Within HSE06, La5YTi6Sb6O36 (space group C2) is found to have a density of 5.48 g/cm3 and an E_hull (compound itself excluded from the hull) of 6 meV per atom.
Within PBEsol, LiSr3VO6 (space group R-3c) is found to have a bulk modulus B0 of 110 GPa.
Mo4Pd3Au (space group P4mm) was studied in PBEsol, where its density equals 12.37 g/cm3, its E_hull (compound itself excluded from the hull) equals 60 meV per atom and its N(EF) equals 0.61 per eV per atom.
Within r2SCAN+rVV10, NaCa3AlAs2Se2 (space group C2/c) is found to have a bulk modulus B0 of 51 GPa.
Gd2Si2O7 (space group Pnma) was studied in HSE06, where its theoretical minimum vertical gap between the valence and conduction bands equals 6.87 eV.
Measurements on HfSe3 (P21/m) find an optical gap of 1.02 eV (ZrSe3 type, diffuse reflectance spectroscopy). Within HSE06, hafnium triselenide (space group P21/m) is found to have a theoretical band-gap energy of 0.95 eV.
TiC53 (space group F-43m) was studied in HSE06, where its volume equals 5.8 Å3/atom.
Measurements on RhAs (Pnma) find a volume of 15.09 Å³/atom (diffraction). cherepanovite (rhodium monoarsenide) was studied in r2SCAN+rVV10, where its volume equals 15.4 Å3/atom.
Within HSE06, Cu4GeS4 (space group P21/c) is found to have a theoretical band-gap energy of 1.38 eV.
Within r2SCAN, La4Ti26N39 (space group C2/m) is found to have an E_form of -1.66 eV atom⁻¹.
Experimentally, TiO2 (P42/mnm) has a volume of 10.38 Å³/atom (diffraction). titanium dioxide (space group C2/m) was studied in r2SCAN+U, where its volume equals 11.7 Å3/atom.
HgPdO2 (space group P21/c) was studied in r2SCAN, where its ε∞ (r2SCAN) equals 8.47.
ScAl7P8 (space group P3m1) was studied in r2SCAN+rVV10, where its magnetization M equals 0.00 μB per atom.
Measurements on BeAl2O4 (Pnma) find a volume of 8.14 Å³/atom (diffraction). beryllium aluminate (space group Fd-3m) was studied in r2SCAN+rVV10, where its volume equals 8.1 Å3/atom.
Zn8Ta7O24(NSO3) (space group P1) was studied in r2SCANh, where its magnetization M equals 0.00 μB per atom.
Within r2SCAN, NiPdAu5CdIn (space group P1) is found to have a magnetization M of 0.00 μB per atom.